First-principles data

monoclinic Co₃CaAs₈O₁₆ [P2/m] was studied in DFT-r2SCAN, where its shear modulus equals 24 GPa and its Young's modulus equals 63 GPa.
tetragonal Ga₄Co₅Fe [P4/mmm] was studied in DFT-r2SCAN, where its shear modulus equals 96 GPa and its Young's modulus equals 247 GPa.
Within rev-vdW-DF2, monoclinic SnYF₇ [P2₁] is found to have a theoretical band gap of 4.88 eV.
Within DFT-r2SCAN, the (110) surface of tetragonal Zn₅Cu₂Ir [P4/mmm] is found to have a surface energy of 1.42 J/m².
Within DFT-r2SCAN, Nd2Sc2SnSiO [C2/m] is found to have a bulk modulus of 86 GPa.
The (112̄0) surface of rhombohedral MgAc₂GeO₆ [R3̄] was studied in DFT-r2SCAN, where its surface energy equals 1.35 J/m².
tetragonal Nb₄Ta₂₂RbS₄ [P4/mmm] was studied in DFT-r2SCAN, where its volume equals 19.1 Å³ per atom.
orthorhombic HfGeTe₄ [Cmc2₁] was studied in r²SCAN+D4, where its theoretical band gap equals 0.55 eV. When it is measured, the band gap is 0.6 eV (UV-vis-NIR absorption).
Within DFT-HSE06, orthorhombic ZrCuRbSeS₂ [Cmcm] (elements: metals) is found to have an energy of the cheapest swap of two unlike atoms of 2.16 eV.
Within DFT-r2SCAN, the (110) surface of cubic Al₂Ir [Fm3̄m] is found to have a work function of 4.54 eV.
Ca2(Se2O5)(SeO3) [P-1] was studied in DFT-r2SCAN, where its magnetic moment equals 0.00 μB per atom.
Within r²SCAN+U, wakefieldite (VYO₄) is found to have a shear modulus of 53 GPa and a Young's modulus of 141 GPa. Experiment gives it a Young's modulus of 133 GPa.
trigonal NiHf₂Ge₂PS [P3̄m1] was studied in DFT-r2SCAN, where its volume equals 18.8 Å³ per atom.
orthorhombic MnMoNbZr₃Ge₃ [Imm2] was studied in DFT-r2SCAN, where its density equals 7.57 g/cm³, its energy above competing phases equals 26 meV/atom, its cohesive energy equals 5.58 eV/atom and its states at Fermi level equals 0.42 per eV per atom.
The (102) surface of NiCuGe2 [Pmma] (no spin) was studied in DFT-r2SCAN, where its work function equals 4.59 eV.
Within the study of a defect (r²SCAN+rVV10, against HSE06's band edges), interstitial H in K3BiO [Cm] is found to have a defect's formation energy in mid-gap, under the growth that favours it of 1.06 eV.
monoclinic AlNi₃Fe₂ [C2/m] was studied in DFT-r2SCAN, where its formation energy equals -0.26 eV per atom.
Within DFT-r2SCAN, the (111) surface of orthorhombic WTaB₂ [Pmmn] is found to have an adsorption energy of whole N2 in r2SCAN of -1.18 eV.
Sc2RuAl [Fm-3m] was studied in DFT-r2SCAN, where its formation energy equals -0.56 eV per atom.
The (001) surface of V6ReFe [I4/mmm] was studied in DFT-r2SCAN, where its surface energy equals 2.87 J/m².
Within DFT-PBEsol, tetragonal Ca₁₂Si₃O₂₀H₄ [P4₂/n] is found to have a volume of 12.0 Å³ per atom.
Within DFT-r2SCAN, hexagonal Ni₂P [P6̄2m] is found to have a shear modulus of 43 GPa and a Young's modulus of 120 GPa.
tetragonal Rh₂KAs₂ [I4/mmm] was studied in DFT-r2SCAN, where its density equals 6.11 g/cm³, its energy above competing phases equals -123 meV/atom, its cohesive energy equals 4.20 eV/atom and its states at Fermi level equals 0.29 per eV per atom.
tetragonal In₃Pt₁₂Ti [P4/mmm] was studied in DFT-r2SCAN, where its surface energy of the lowest termination of the easiest face equals 1.42 J/m², its work function of the lowest termination of the easiest face equals 4.92 eV and its share of Pt in the easiest face as seen from above equals 73 %.